Computed values

Calculations on AlSiP (P3m1) with HSE06 with spin-orbit coupling where it matters, at 300 K yield a HSE06 hole DOS mass of 1.08 m_e.
Calculations on BaAl₂O₄ (P3̄1m) with r²SCANh yield a high-frequency relative permittivity of 2.84, a lowest optical phonon frequency ω_opt(Γ) of 74 cm^-1 and a highest optical phonon frequency for q → 0 including the nonanalytic term of 1016 cm^-1.
Calculations on CdHfN₂ (R3̄m) with r²SCANh yield a computed smallest valence-to-conduction band separation at the same k-point of 3.30 eV, a ρ of 10.50 g/cc and a decomposition energy (negative if stable) of 140 meV atom⁻¹.
With r2SCAN, we obtain for ZrN (P6₃/mmc) (spin-orbit: if heavy) a minimum over directions of the phonon-limited resistivity ρ at 300 K (r2SCAN, with SOC correction if any) of 18.28 μΩ-cm, a ratio of worst-direction to best-direction resistivity in r2SCAN, after any SOC correction of 2.63, a phonon-limited resistivity at 77 K from the Ziman formula (r2SCAN, including any spin-orbit correction) of 2.13 μΩ-cm, a d ln ρ_e-ph/dT at T = 300 K (r2SCAN, SOC-corrected where applicable) of 0.458 % per K, an electron transport relaxation time τ_tr at 300 K (Drude model, r2SCAN, incl. any SOC correction) of 29.0 fs and an unscreened free-carrier plasma energy (r2SCAN meta-GGA, any SOC correction included) of 2.33 eV.
Calculations on TaCu₃ (P4/mmm) with r2SCAN yield an atomic volume of 13 Å^3/atom.
Calculations on Ni3PtSi4 (P21/m) with r2SCAN yield a lowest principal resistivity ρ_min at 300 K (phonon scattering only) of 14.04 μΩ-cm.
Calculations on BaHg₅(112̄0) (P6/mmm) with r2SCAN yield a surface energy γ of 0.4 J m-2.
Calculations on the (10-1) surface of Cu2B2TeSe3 (P21) with r2SCAN (remark: perhaps lowered by a distortion) yield a surface energy γ of 0.4 J m-2.
With r2SCAN, we obtain for CsTiBO4 (P63mc) an atomic volume of 15 Å^3/atom.
Calculations on Nb₂VO₆ (P4₂/mnm) with r²SCAN+U+rVV10 yield a maximum on-site magnetic moment of 2.01 μB, a magnetic polarization J of 0.00 T and an energy advantage of parallel spin alignment over the best alternative arrangement of -14 meV per magnetic atom.
With r2SCAN, we obtain for the (11-20) surface of SbAs3O6 (R3c) a surface energy γ of 0.2 J m-2.
Calculations on Ag₂PdO₃ (R3c) (temperature: 900, bands: hse06, carriers: electrons, doping: 19) with strained cells' stresses (r²SCAN) yield a longitudinal elastic constant c_l (input to AMSET) of 158 GPa.
Calculations on Sc₃InO₆ (R3) (temperature: 900, carriers: electrons, doping: 19) with r²SCAN's bands with HSE06's correction to the gap (with spin-orbit coupling) yield a computed E_g^SOC of 5.66 eV.
Calculations on CoO2 (Pnnm) with r2SCAN yield an atomic volume of 8 Å^3/atom. In experiments on CoO2 (Cm), the volume is 10.12 Å³/atom (diffraction).
With HSE06, we obtain for NdZnPO (R3̄m) a ρ of 5.97 g/cc and a decomposition energy (negative if stable) of -82 meV atom⁻¹.
With r2SCAN, we obtain for Ca₃Lu₂Ta₂Mo₃O₂₀(010) (P2/c) a surface energy γ of 0.5 J m-2.
With r2SCAN, we obtain for Li2AlBS4 (I-4) (temperature: 300) a lattice thermal conductivity along [001] at 300 K obtained by solving the BTE with r2SCAN force constants of 16.58 W m⁻¹ K⁻¹.
Calculations on Al2WCN2 (P3m1) with r2SCAN yield an E_f of -0.8 eV/atom.
With r2SCAN, we obtain for VO₂F (Cc) (remark: without LO-TO splitting) a highest optical phonon frequency at Γ of 1048 cm^-1.
Calculations on Mg₇Ga₃ (P6₃mc) with r²SCAN, from the optical spectrum yield a plasma frequency of the conduction electrons of 3.87 eV.
Calculations on Ti₂Be₃Ge(101̄2) (P6₃/mmc) with r2SCAN yield a vacuum work function of 3.7 eV.
Calculations on CaSc4O6 (Cmcm) with r²SCAN, for the best-conducting or the mean polarisation yield a first plasmon energy E_p (best-conducting or mean polarisation) of 2.35 eV.
Calculations on MgGe₄Te₅ (I4) with HSE06 yield a computed smallest valence-to-conduction band separation at the same k-point of 1.05 eV.
Calculations on SiTe₂ (Ibam) with r2SCAN yield a ρ of 4.17 g/cc, a decomposition energy (negative if stable) of 24 meV atom⁻¹ and a crystal binding energy relative to isolated atoms of 3.15 eV/atom. Experimentally, SiTe2 (CdI2 type, P-3m1) has a density of 4.39 g/cm³ (pycnometry).